Calculated properties

At the DSH level, a neutral O vacancy in Ac2MnO2Se2 (P-1) (28-atom cell) shows a calculated widest gap near the Fermi level of 1.649 eV, a calculated gap between filled and empty levels of 1.330 eV, a net spin moment of the cell of 0.000 μB and a largest spin moment on one atom of 4.458 μB. According to DFT-HSE06, a Sb_P center (site 2 of 4) in In2GaP2As (Cm) (1 in 12) has a calculated widest gap near the Fermi level of 1.031 eV and a calculated gap between filled and empty levels of 1.031 eV. At the DFT-r2SCAN level, an Y_Ga (q = 0) center in YGa2AlN4 (Pmm2) (32-atom cell) shows a calculated widest gap near the Fermi level of 2.220 eV and a calculated gap between filled and empty levels of 2.220 eV. At the r2SCAN+D3(BJ)-ATM level, a V_Au (q = 0) center in Cs3KAu2P2 (Pm) (32-atom cell) (remark: doubtful: the moment doesn't fit the electron count, so bands are partly filled on this k-mesh) shows a calculated widest gap near the Fermi level of 0.945 eV and a calculated gap between filled and empty levels of 0.000 eV. At the DFT-HSE06 level, a V_Si (q = 0) center in CuGaSiSe4 (I-4) (35-atom cell) shows a calculated widest gap near the Fermi level of 2.018 eV and a calculated gap between filled and empty levels of 2.018 eV. According to DFT-PBEsol, F substituting for O (next to 3 Lu) in La2LuScO6 (P-6m2) (1 in 24) (remark: doubtful: the cell, or its vacuum, may be too small for this result) has a calculated widest gap near the Fermi level of 2.271 eV and a calculated gap between filled and empty levels of 0.291 eV. At the HSE03 level, CdZn7S6Te2 (P3m1) shows a calculated widest gap near the Fermi level of 0.890 eV and a calculated gap between filled and empty levels of 0.890 eV. According to DFT-PBEsol, a Zn_Cu center in chalcopyrite CuBS2 (25% Zn) has a calculated widest gap near the Fermi level of 1.405 eV and a calculated gap between filled and empty levels of 0.000 eV. In the lab, CuBS2 (I-42d) shows an optical gap of 3.61 eV (at an unstated temperature, by diffuse reflectance, on a powder). According to DFT-HSE06, a neutral Sb vacancy (site 1 of 2) in Al5AsSb4 (Imm2) (50-atom cell) has a calculated widest gap near the Fermi level of 0.402 eV, a calculated gap between filled and empty levels of 0.380 eV, a net spin moment of the cell of 1 μB and a largest spin moment on one atom of 0.089 μB. At the DFT-HSE06 level, a neutral Zr vacancy (next to 5 Se and 1 Te) in a sheet of Zr2Se3Te (24-atom cell) shows a calculated widest gap near the Fermi level of 1.637 eV and a calculated gap between filled and empty levels of 1.637 eV. At the TM level, Mg2TaN3 (C2/m) shows a calculated widest gap near the Fermi level of 1.204 eV and a calculated gap between filled and empty levels of 1.204 eV. According to GW (G0W0@r2SCAN), an As_In center in CuInTe2 (copper indium telluride) (I-42d) (1 in 8) (remark: doubtful: the step to a band edge, which was taken from another method's bands, may not hold here) has a calculated widest gap near the Fermi level of 0.572 eV and a calculated gap between filled and empty levels of 0.572 eV. Experimentally, undoped CuInTe2 (I-42d) has a band gap of 1.0 eV. According to GW (G0W0@PBEsol), Rb2SeCl6 (Fm-3m) has a calculated widest gap near the Fermi level of 4.049 eV and a calculated gap between filled and empty levels of 4.049 eV. At the DFT-HSE06 level, a Be_B center in AgBGeO4 (I-4) (1 in 4) shows a calculated widest gap near the Fermi level of 2.989 eV, a calculated gap between filled and empty levels of 0.000 eV, a net spin moment of the cell of 1 μB and a largest spin moment on one atom of 0.136 μB. According to DFT-HSE06, a S_N center (site 3 of 7) in Y2Sc3In2N7 (R3m) (1 in 21) has a calculated widest gap near the Fermi level of 1.503 eV and a calculated gap between filled and empty levels of 0.000 eV. At the GW (G0W0@HSE06) level, a Sb_As center in ordered InP0.75As0.25 (Pmm2) (1 in 4) shows a calculated widest gap near the Fermi level of 0.921 eV and a calculated gap between filled and empty levels of 0.921 eV.